Calculated properties

CuAl3 [Pm-3m] was studied in r2SCAN, where its density equals 4.086 g/cm³, its mean distance to the nearest neighbour equals 2.748 Å, its lattice constant a equals 3.887 Å and its mean distance from the Cu site to its 12 nearest neighbours equals 2.748 Å.
BCCs [P-6m2, No. 187] was studied in PBEsol, where its density equals 5.909 g/cm³, its mean distance to the nearest neighbour equals 2.183 Å, its lattice constant a equals 3.040 Å, its lattice constant c equals 5.468 Å and its mean distance from the Cs site to its 18 nearest neighbours equals 3.179 Å.
In2NSb [R3m, No. 160] was studied in r2SCAN, where its density equals 6.771 g/cm³, its mean distance to the nearest neighbour equals 2.493 Å, its lattice constant a equals 3.458 Å, its lattice constant c equals 51.92 Å and its mean distance from the N site to its 4 nearest neighbours equals 2.152 Å.
Within r2SCAN, PbSiCSn [R3m] is found to have a density of 6.792 g/cm³, a mean distance to the nearest neighbour of 2.224 Å, a lattice constant a of 3.450 Å, a lattice constant c of 26.04 Å and a mean distance from the Pb site to its 4 nearest neighbours of 3.370 Å.
Within PBEsol, Zn9Al2Ga [P-1] is found to have a density of 6.626 g/cm³, a mean distance to the nearest neighbour of 2.627 Å, a lattice constant a of 5.438 Å, a lattice constant b of 6.189 Å, a lattice constant c of 6.200 Å and a mean distance from Al to its 12 nearest neighbours of 2.762 Å.
Within r2SCAN, Al4Cu2IrNi [Pmmm, No. 47] is found to have a density of 7.882 g/cm³, a mean distance to the nearest neighbour of 2.533 Å, a lattice constant a of 2.933 Å, a lattice constant b of 5.876 Å, a lattice constant c of 5.941 Å and a mean distance from the Ir site to its 14 nearest neighbours of 2.729 Å.
Within r2SCAN, Cd3Pt4Zn [I4/mmm, No. 139] is found to have a density of 15.04 g/cm³, a mean distance to the nearest neighbour of 2.782 Å, a lattice constant a of 4.161 Å, a lattice constant c of 15.09 Å and a mean distance from the Cd site to its 12 nearest neighbours of 2.865 Å.
ZnSiSe3 [R-3] was studied in r2SCAN, where its density equals 4.919 g/cm³, its mean distance to the nearest neighbour equals 2.394 Å, its lattice constant a equals 6.322 Å, its lattice constant c equals 19.33 Å and its mean distance from the Se site to its 3 nearest neighbours equals 2.443 Å.
AlInN2 [Pmn21, No. 31] was studied in r2SCAN, where its density equals 5.530 g/cm³, its mean distance to the nearest neighbour equals 1.945 Å, its lattice constant a equals 3.295 Å, its lattice constant b equals 5.861 Å, its lattice constant c equals 5.281 Å and its mean distance from the In site to its 4 nearest neighbours equals 2.143 Å.
RuY3Zn2 [P4/mmm, No. 123] was studied in r2SCAN, where its density equals 6.384 g/cm³, its mean distance to the nearest neighbour equals 3.011 Å, its lattice constant a equals 3.496 Å, its lattice constant c equals 10.61 Å and its mean distance from the Y site to its first shell of neighbours equals 3.160 Å.
Mo2NbW [Ama2, No. 40] was studied in r2SCAN, where its density equals 11.79 g/cm³, its mean distance to the nearest neighbour equals 2.612 Å, its lattice constant a equals 5.096 Å, its lattice constant b equals 7.197 Å, its lattice constant c equals 7.197 Å and its mean distance from Nb to its 14 nearest neighbours equals 2.959 Å.
AlIn2S2Te2 [Cm, No. 8] was studied in r2SCAN, where its density equals 5.355 g/cm³, its mean distance to the nearest neighbour equals 2.635 Å, its lattice constant a equals 13.32 Å, its lattice constant b equals 3.906 Å, its lattice constant c equals 6.921 Å and its β of the conventional cell equals 97.18 °.
ZrSnTi2Te8 [C2/m] was studied in r2SCAN+D3(BJ), where its density equals 6.151 g/cm³, its mean distance to the nearest neighbour equals 2.805 Å, its lattice constant a equals 13.06 Å, its lattice constant b equals 7.936 Å, its lattice constant c equals 9.468 Å and its β of the conventional cell equals 133.1 °.
Within r2SCAN, Al2In3P2Sb3 [R3m, No. 160] is found to have a density of 4.735 g/cm³, a mean distance to the nearest neighbour of 2.619 Å, a lattice constant a of 4.331 Å, a lattice constant c of 53.47 Å and a mean distance from the Al site to its 4 nearest neighbours of 2.626 Å.
Within PBEsol, Cu4HfZn [F-43m, No. 216] is found to have a density of 10.44 g/cm³, a mean distance to the nearest neighbour of 2.544 Å, a lattice constant a of 6.817 Å and a mean distance from the Hf site to its 16 nearest neighbours of 2.858 Å.
Within r2SCAN, NaCsTe [F-43m] is found to have a density of 3.225 g/cm³, a mean distance to the nearest neighbour of 3.619 Å, a lattice constant a of 8.358 Å and a mean distance from the Cs site to its 4 nearest neighbours of 3.619 Å.
Ba2ZnSeO6 [Fm-3m] (+1.2% biaxial strain in the (001) plane) was studied in r2SCAN, where its density equals 6.698 g/cm³, its mean distance to the nearest neighbour equals 2.056 Å, its shortest distance from Ba to its first shell of neighbours equals 2.819 Å, its longest distance from Ba to its first shell of neighbours equals 2.855 Å and its strain normal to the (001) plane equals -1.694 %.
Li2S3Si [Cc, No. 9] was studied in r2SCAN, where its density equals 1.965 g/cm³, its mean distance to the nearest neighbour equals 2.202 Å, its lattice constant a equals 6.485 Å, its lattice constant c equals 6.231 Å, its β of the conventional cell equals 103.6 ° and its mean distance from the Li site to its 4 nearest neighbours equals 2.449 Å. In the lab, Li2S3Si (equilibrium orthorhombic, Cmc21) shows a density of 1.97 g/cm³ (calculated from lattice parameters).
Within r2SCAN, Ag2PdY3 [P-3m1, No. 164] is found to have a density of 7.099 g/cm³, a mean distance to the nearest neighbour of 3.075 Å, a lattice constant a of 5.061 Å, a lattice constant c of 6.210 Å and a mean distance from the Ag site to its 14 nearest neighbours of 3.303 Å.
Within r2SCAN, FeB-type HfSi [Pnma] is found to have a density of 10.14 g/cm³, a mean distance to the nearest neighbour of 2.578 Å, a lattice constant a of 6.863 Å, a lattice constant b of 3.775 Å, a lattice constant c of 5.225 Å and a mean distance from Si to its 9 nearest neighbours of 2.681 Å. Measurements on HfSi (Pnma) find a density of 10.27 g/cm³ (FeB type) and a = 6.889, b = 3.772, c = 5.223 Å (diffraction, on the paper's own axes).
In3Au6Bi2Sb [P1] was studied in r2SCAN, where its density equals 12.56 g/cm³, its mean distance to the nearest neighbour equals 2.858 Å, its lattice constant a equals 5.743 Å, its lattice constant b equals 6.885 Å, its lattice constant c equals 7.324 Å and its mean distance from Sb to its 6 nearest neighbours equals 2.876 Å.
CsBeAs [P-6m2] was studied in r2SCAN, where its density equals 4.534 g/cm³, its mean distance to the nearest neighbour equals 2.757 Å, its lattice constant a equals 3.919 Å, its lattice constant c equals 5.969 Å and its mean distance from the Cs site to its 12 nearest neighbours equals 3.745 Å.
CaIrPtSi2 [I-4m2] was studied in r2SCAN, where its density equals 9.579 g/cm³, its mean distance to the nearest neighbour equals 2.562 Å, its lattice constant a equals 4.053 Å, its lattice constant c equals 10.20 Å and its mean distance from the Ir site to its 4 nearest neighbours equals 2.424 Å.
GaLaNi [C2/m, No. 12] was studied in r2SCAN, where its density equals 7.241 g/cm³, its mean distance to the nearest neighbour equals 2.649 Å, its lattice constant a equals 10.79 Å, its lattice constant b equals 4.078 Å, its lattice constant c equals 6.984 Å and its β of the conventional cell equals 127.0 °.